DFT results

Within PBEsol+D3(BJ), Cd₅Se₃Te₂ (space group Imm2, no. 44) ((010) biaxial strain, ε = -0.8%) is found to have a calculated min. direct gap of 0.341 eV. As measured, CdSe0.6Te0.4 (hexagonal, P63mc) has a band gap of 1.55 eV (film, optical absorption).